DFT results

Within SCAN+rVV10, SnMoTe₄ (Cm) is found to have a density of states within about 0.2 eV of the Fermi level of 0.530 states/eV per atom. Within PET-MAD-S 1.6 (machine-learned potential), Zn2HgS2Te (Cm) is found to have a bulk modulus of 57 GPa. RhTeBr (P3m1) was studied in r²SCAN+rVV10, where its elastic constant C33 equals 27.71 GPa, its elastic constant C44 equals 8.64 GPa and its Poisson's ratio (Hill average) equals 0.289. V5InC2 (Immm) (on the lattice of V5AlC2) was studied in r²SCAN, where its density of states within about 0.2 eV of the Fermi level equals 0.475 states/eV per atom. Experimentally, unstrained Cs2UO2Cl4 (C2/m) has a refractive index of 1.608 (at 589 nm, least principal value). Within GGA-PBEsol, Cs₂UO₂Cl₄ (C2/m) (+0.75% (001) biaxial strain) is found to have a lowest optical phonon at the zone centre (negative if imaginary) of 32.05 cm⁻¹, a mean electronic relative permittivity of 2.970 and a long-wavelength refractive index (mean over directions) of 1.723. Within r²SCAN, V₃Al (Cmcm) is found to have a shear modulus (Hill average) of 67.41 GPa, a Young's modulus (Hill average) of 179.0 GPa, a Poisson's ratio (Hill average) of 0.328, a longitudinal speed of sound in a polycrystal of 6.944 km/s, a transverse speed of sound in a polycrystal of 3.517 km/s and an elastic Debye temperature of 490.6 K. FeIr₆Al (P4/mmm) (up-up-down spin configuration) was studied in LDA, where its net magnetic moment equals 0.1 μB per atom. Within rev-vdW-DF2, HfZr3N4 (C2/m) is found to have a computed band gap of 0.0 eV. Measurements on unstrained LiO (P63/mmc) find a volume of 8.47 Å³/atom (diffraction). hexagonal LiO (P6₃/mmc) (-1.5% (10-10) biaxial strain) was studied in GGA-PBEsol, where its volume equals 8 Å³ per atom. Pb2ZnGe2O7 (P-421m) (on the lattice of Ca2ZnGe2O7) was studied in HSE, where its computed band gap equals 3.2 eV. Within r²SCAN, Fe₅Pt₄ (I4/mmm) (spin-paired calculation) is found to have a computed band gap of 0.0 eV. BaSn7P10 (P1) was studied in r²SCAN, where its volume equals 27 Å³ per atom. Within PBEsol+D3(BJ), CBrN (Pmmn) (at the lattice parameters of CClN) is found to have a computed band gap of 4.7 eV. Within LDA, MnP-type ZrTe (Pnma) (at 3 GPa) is found to have a density of states within about 0.2 eV of the Fermi level of 0.420 states/eV per atom. PtZr2S3Se3 (R3) was studied in r²SCAN+D3(BJ), where its hole mass (harmonic mean over directions) equals 0.469 m_e and its median energy of the optical transitions equals 3.111 eV. Na2ThSb2 (P-3m1) (+1.5% shear strain between [1-100] and [11-20]) was studied in HISS, where its hole mass (harmonic mean over directions) equals 0.320 m_e. Co₂Ga₂Se₅ (P-3m1) was studied in optB88-vdW (remark: doubtful), where its density of states within about 0.2 eV of the Fermi level equals 0.374 states/eV per atom. Within GGA-PBEsol, NaWF6 (Fm-3m) is found to have a volume of 18 Å³ per atom. Ti₇Co (Im-3m) was studied in PET-OMat-S (machine-learned potential), where its bulk modulus equals 109 GPa. Within HSE12, NaCd₂GaO₄ (I-42m) is found to have a computed band gap of 2.9 eV. VSn₂TaTe₇Se (Pm) (under 2 GPa) was studied in HSE06+D3(BJ), where its computed band gap equals 0.0 eV. Within GGA-PBEsol, HfPd₂Cu (P4/mmm) is found to have a density of states within about 0.2 eV of the Fermi level of 0.311 states/eV per atom, a mean Fermi velocity of 6.203 10⁵ m/s and an energy relative to the I4/mmm structure of 84.64 meV/atom. Within SCAN, Pb₃Ge₁₂Si (R3m) is found to have a density of states within about 0.4 eV of the Fermi level of 0.111 states/eV per atom. Within GGA-PBEsol, IrTaO4 (P2/c) is found to have a volume of 11 Å³ per atom.